First-principles data

Calculations on Ca6CoGaLu4Ni15Si3 in P-1 with r2SCAN meta-GGA yield a volume per atom of 15.1 A^3/atom.
Calculations on Bi2K3O12P3 in C2/c with r2SCAN meta-GGA yield a volume per atom of 14.2 A^3/atom. When Bi2K3O12P3 (C2/c) is measured, the volume is 14.39 Å³/atom (293 K, diffraction).
With r2SCAN meta-GGA, we obtain for TaPt3 in P63/mmc a volume per atom of 15.6 A^3/atom. As measured, TaPt3 (Pmmn) has a volume of 15.39 Å³/atom (diffraction).
Calculations on MoN6Nb3 in P21/m with r2SCAN meta-GGA yield a volume per atom of 9.8 A^3/atom.
Calculations on La2PtSi2 in C2/m with r2SCAN meta-GGA yield a volume per atom of 23.7 A^3/atom.
Calculations on Cu2NiO8Ti3 in P4332 with r2SCAN+U yield a volume per atom of 10.7 A^3/atom.
With r2SCAN meta-GGA, we obtain for Al8P6Te3 in P3m1 a volume per atom of 23.1 A^3/atom.
Calculations on HfO16Ti7 in P-42m with r2SCAN meta-GGA yield a volume per atom of 11.7 A^3/atom.
Calculations on Cs3In2AlTe6 in I4/mcm with r2SCAN+rVV10 yield a volume per atom of 38.2 A^3/atom.
With r2SCAN+rVV10, we obtain for Cu6Se8SnW in F-43m a volume per atom of 22.1 A^3/atom.
Calculations on N2YZr in R-3m with r2SCAN meta-GGA yield a volume per atom of 13.2 A^3/atom.
With r2SCAN meta-GGA, we obtain for Co5CuSe8 in F-43m a volume per atom of 17.7 A^3/atom.
Calculations on F3O3Rb2SrTa in R3m with r2SCAN meta-GGA yield a volume per atom of 17.3 A^3/atom.
Calculations on CdMg3S4 in Pm-3m with r2SCAN+rVV10 yield a volume per atom of 18.2 A^3/atom.
Calculations on GaInTe6W6 in Pm with r2SCAN meta-GGA yield a volume per atom of 26.3 A^3/atom.
With r2SCAN meta-GGA, we obtain for InO6TaTi in P312 a volume per atom of 11.6 A^3/atom.
Calculations on Al15O32Sn8Tl in P1 with r2SCANh yield a volume per atom of 14.2 A^3/atom.
Calculations on Ge15O48OsTi8 in P1 with HSE06 hybrid DFT yield a volume per atom of 12.9 A^3/atom.
Calculations on Hf2OsTa in Fm-3m with r2SCAN meta-GGA yield a volume per atom of 18.4 A^3/atom.
Calculations on CdCsNaTe2 in Cccm with r2SCAN+rVV10 yield a volume per atom of 36.6 A^3/atom.
Calculations on CsSc3Th2S6 in R-3m with r2SCAN meta-GGA yield a volume per atom of 22.6 A^3/atom.
Calculations on As9Nd10O40Si in I-4 with r2SCAN meta-GGA yield a volume per atom of 12.7 A^3/atom.
Calculations on C15 Ir2La with r2SCAN meta-GGA yield a volume per atom of 19.0 A^3/atom. In experiments on Ir2La (Fd-3m), the volume is 18.92 Å³/atom (diffraction).
With HSE06 hybrid DFT, we obtain for Cd3Se2Te in Imm2 a volume per atom of 31.0 A^3/atom.